ordered Hg0.2Zn0.8S0.8Se0.2 (Imm2) by PET-OMAD-S (machine-learned potential) -> volume 21 Å³/atom
Ru2Si (C2/m) by r2SCAN meta-GGA -> volume 13 Å³/atom
Ti4W (P21/m) by GGA-PBEsol -> volume 16 Å³/atom
polonium (R-3m) by PET-MAD-S 1.6 (machine-learned potential) -> volume 37 Å³/atom; vs expt.: volume 36.61 Å³/atom (diffraction)
Mg3La3Au2In (P-62m) by MACE-MPA-0 (machine-learned potential) -> volume 26 Å³/atom
ZrTiV3Ir (R3m) by r2SCAN+SOC -> volume 16 Å³/atom
ordered Y2Mg3Si1.5Ge0.5 (P1) by r2SCAN meta-GGA -> volume 22 Å³/atom
ordered Li2Sn0.5Si0.5S3 (P1) by GGA-PBEsol -> volume 20 Å³/atom
In5AlAs4P2 (P1) by PET-OMAD-S (machine-learned potential) -> volume 26 Å³/atom
ScInS2 (R-3m) by PET-OMAD-S (machine-learned potential) -> volume 22 Å³/atom
TiHfZrTaSe8 (P2/m) by rVV10 -> volume 24 Å³/atom
ordered Zr0.5Ti0.5O2 (Pmma) by MACE-MPA-0 (machine-learned potential) -> volume 12 Å³/atom
Tl3SeF (P21/m) by GGA-PBEsol -> volume 27 Å³/atom
ordered Cs0.25K0.25Na0.5MgBi (I4mm) by PET-MAD-S 1.6+D3(BJ) (machine-learned potential) -> volume 33 Å³/atom
GaFeN2 (P-4m2) by GGA-PBEsol -> volume 10 Å³/atom
Ti5Ru4Ga (P4/mmm) by GGA-PBEsol -> volume 14 Å³/atom